First-principles data

At the r2SCAN level, Ba2Ge4MoSi3O18 in Pm, monoclinic (remark: the magnetic order is undecided) shows a net magnetization of 0.07 μB/atom. At the r2SCANh level, IrTa7Nb7ReO40 in Cm shows a net magnetization of 0.00 μB/atom. According to r2SCAN+U, CdFe16Ge7O32 in Cm, monoclinic has a net magnetization of 0.00 μB/atom. At the r2SCAN level, LiNi8Ga3O16 in Pm, monoclinic shows a net magnetization of 0.21 μB/atom. At the r2SCAN level, SiC in P3m1, trigonal shows a net magnetization of 0.00 μB/atom. According to HSE06, Y7ScO12 in C2/c, monoclinic has a net magnetization of 0.00 μB/atom. According to PBE0, Sr23BeZr4O32 in Cm has a net magnetization of 0.00 μB/atom. At the r2SCAN+rVV10 level, Pd3CuIn4 in Im-3m, cubic shows a net magnetization of 0.00 μB/atom. At the r2SCAN+rVV10 level, In4W6N9 in R3m, rhombohedral shows a net magnetization of 0.00 μB/atom. At the r2SCAN level, Ca8Al3 in P-1, triclinic (remark: the magnetic order is undecided) shows a net magnetization of 0.05 μB/atom. According to r2SCAN, Lu2Al47B98 in P6/m, hexagonal has a net magnetization of 0.00 μB/atom. According to r2SCAN+rVV10, LaAlN2 in Pmmn, orthorhombic has a net magnetization of 0.00 μB/atom. According to r2SCAN+rVV10, ordered Cd0.5Zn0.5BeS2 in Pc, monoclinic has a net magnetization of 0.00 μB/atom. At the r2SCAN level, Sc4Hf2Ta4SnC8 in P2/m, monoclinic shows a net magnetization of 0.05 μB/atom. According to PBEsol, TaZnGa2 in P4/mmm, tetragonal has a net magnetization of 0.00 μB/atom. At the r2SCAN+U level, Ti9W2O24 in P21 shows a net magnetization of 0.00 μB/atom. According to r2SCAN, MgScHf2N4 in Pmma, orthorhombic has a net magnetization of 0.00 μB/atom. At the r2SCAN+rVV10 level, paraelectric LiNbO3 in R-3c shows a net magnetization of 0.00 μB/atom. According to r2SCAN+rVV10, Zr3Ti2ZnSb3 in P6_3/mcm, hexagonal has a net magnetization of 0.00 μB/atom. At the r2SCAN+rVV10 level, K2MgSnSe4 in I-42m, tetragonal shows a net magnetization of 0.00 μB/atom. According to HSE06, FeGaO3 in C2/m has a net magnetization of 0.00 μB/atom. When FeGaO3 (orthorhombic Pc2_1n, Pna21) is measured, the saturation moment per atom is 0.09 μB (ceramic, 5 K, vibrating sample magnetometry). According to r2SCAN+rVV10, KNa2Zr5Ni4Cu2Sn6 in P3m1 has a net magnetization of 0.00 μB/atom. At the r2SCAN+rVV10 level, Ta10B10Sb in Cmmm, orthorhombic shows a net magnetization of 0.00 μB/atom. At the HSE06 level, CdAl2SiN4 in Pmn2_1, orthorhombic shows a net magnetization of 0.00 μB/atom. According to r2SCAN, Sc3Zr2N4 in R-3m, rhombohedral has a net magnetization of 0.00 μB/atom. At the r2SCAN level, MnIr2 in Cm shows a net magnetization of 0.00 μB/atom. At the r2SCAN+D4 level, ZrTe2 in P-31c, trigonal shows a net magnetization of 0.00 μB/atom. At the r2SCAN+rVV10 level, HgCd3Te4 in Amm2 shows a net magnetization of 0.00 μB/atom. At the r2SCAN level, Ac2ThV2N6 in I4/mmm (remark: the magnetic order is undecided) shows a net magnetization of 0.00 μB/atom. According to r2SCAN+rVV10, BaBi2S4 in R-3m, rhombohedral has a net magnetization of 0.00 μB/atom. According to HSE06, SbO2F in C2/c, monoclinic has a net magnetization of 0.00 μB/atom. At the r2SCANh level, Cu2S in P43212 shows a net magnetization of 0.00 μB/atom.